Simulation summary

| crystal | space group | system | method | remark | mean atomic volume [Å3/atom] | lab value |
|---|---|---|---|---|---|---|
| Li3In2 | R-3m | - | PET-OMat-S (machine-learned potential) | - | 19.0 | volume = 19.18 Å³/atom (diffraction) |
| CoWP2 | P6_3/mmc | - | SOGGA11 | - | 13.6 | - |
| In3Ag2Co2Sb3 | P3m1 | - | PET-OMat-S (machine-learned potential) | - | 22.0 | - |
| Sc8C2N2Se3S | C2/m | - | PET-OMAD-S (machine-learned potential) | - | 15.1 | - |
| MoB | I41/amd | -4.5% uniaxial strain along [001] | r2SCAN+D3(BJ) | - | 10.0 | unstrained MoB (I41/amd): volume = 10.23 Å³/atom (diffraction) |
| 3R-tantalum carbosulfide | - | +1% (0001) biaxial strain | HSE06+D3(BJ) | - | 15.2 | - |
| RuCo2Ni2Si10 | R3m | - | GFN1-xTB (tight binding) | - | 14.8 | - |
| PdPt4 | C2/m | - | r2SCAN | - | 15.2 | - |
| ScCuS2O8 | C2/m | - | MACE-MPA-0 (machine-learned potential) | doubtful: it relaxed to a cell whose proportions differ from the given one's by over 8% | 16.4 | - |
| Cd6LaSc | P4/mmm | -1.6% (001) biaxial strain | PBEsol | - | 21.9 | - |
| Ag2ZnGeSe3Te | Amm2 | - | PET-OMAD-S (machine-learned potential) | - | 25.6 | - |
| Mn5FeCo4 | P4/mmm | - | MEAM (force field) | - | 11.5 | - |
| Ti2Mo5Co | Pmmm | +1% [100] uniaxial strain | r2SCAN | - | 15.1 | - |
| oxygen (O) | R-3m | under 1.5 GPa | rev-vdW-DF2 | - | 15.0 | - |
| Cs4RbCuSb2 | R-3m | +1% [1-100] uniaxial strain | r2SCAN | - | 44.4 | - |
| Ag7Cu | P4/mmm | +1% biaxial strain in the (110) plane | PBEsol | - | 16.1 | - |
| CS2 | Cmce | - | r2SCAN+D3(BJ) | - | 25.7 | - |
| TiAu3 | Pmmn | - | PET-OMat-S (machine-learned potential) | - | 17.2 | - |
| Mn3PtN | P-4m2 | - | MACE-MPA-0 (machine-learned potential) | doubtful | 11.9 | Mn3PtN (Pm-3m): volume = 12.53 Å³/atom (diffraction) |
| ZrPd5Ga | P4/mmm | +1% uniaxial strain along [001] | r2SCAN+SOC | - | 16.1 | - |
| CsTlRuBr6 | P4_2/mmc | - | PET-OMat-S (machine-learned potential) | - | 34.1 | - |
| MoNi5 | P-62m | under 20 GPa | PBEsol | - | 10.3 | - |
| PbMnC2O6 | R-3m | - | SevenNet-l3i5 (machine-learned potential) | - | 12.9 | - |
| Ca2La2Pd2CuAg | Cm | under 0.5 GPa | HSE06 | - | 25.7 | - |
| molybdenum(IV) selenide (MoSe2) | P-6m2 | under 2 GPa | r2SCAN+D3(BJ) | - | 20.2 | - |
| CsRbSrH4 | Cmcm | - | r2SCAN | - | 25.2 | - |
| C6H4F8N2O6 | P-1 | - | r2SCAN+rVV10 | - | 10.1 | volume = 11.69 Å³/atom (293 K, diffraction) |
| NaLu2NbO6 | P2_1/c | - | PBEsol | - | 12.3 | - |
| TiNi3 | Pmmn | - | MEAM (force field) | - | 12.1 | TiNi3 (P63/mmc): volume = 11.67 Å³/atom (diffraction) |
| Mo7Ni | Im-3m | - | r2SCAN | - | 15.1 | - |
| LiNbIrTl | F-43m | - | HSE12 | - | 15.9 | - |
| HfZrPt12In2 | I4/mmm | +4.5% (110) biaxial strain | HSE12s | - | 16.5 | - |